Calculated properties

We ran LDA on Sr2TiSnO6 [Fm-3m] and found that its theoretical smallest direct gap is 3.329 eV.

When ordered Sn0.25Si0.75C [P3m1] is calculated with PBEsol, the theoretical smallest direct gap is 2.498 eV.

When ordered Al0.25In0.75Sb [P-43m] is calculated with r2SCAN, the theoretical smallest direct gap is 0.517 eV.

Experiment gives GeS0.5Se0.5 (alloy, Pnma) a smallest direct gap of 1.38 eV (polarised absorption and photoreflectance). We ran rev-vdW-DF2 on ordered GeS0.5Se0.5 [Pmn21] and found that its theoretical smallest direct gap is 1.071 eV.

We ran HSE06@PBE on ZnCl2 [Pnnm] and found that its theoretical smallest direct gap is 4.743 eV.

When Si2GeO6 [C2] (+1% uniaxial strain along [010], other dimensions held) is calculated with PBE, the theoretical smallest direct gap is 4.858 eV.

We ran LDA on W2SeTe3 [P3m1] (+3.6% biaxial strain in the (0001) plane, other dimensions held) and found that its theoretical smallest direct gap is 0.649 eV.

When ordered Sn0.5Ge0.5O2 [Cmmm] is calculated with HSE06, the theoretical smallest direct gap is 2.928 eV.

When BaSrTiPbO6 [Pmm2] is calculated with PBEsol, the theoretical smallest direct gap is 1.449 eV.

When ZrSiC2 [P63mc] is calculated with HSE03, the theoretical smallest direct gap is 1.153 eV.

When Na6Cl5Br [Cmmm] (-1.5% biaxial strain in the (010) plane, other dimensions held) is calculated with PBE0@PBE, the theoretical smallest direct gap is 6.928 eV.

We ran LDA (VWN) on Ba2TiSnO6 [Fm-3m] and found that its theoretical smallest direct gap is 2.925 eV.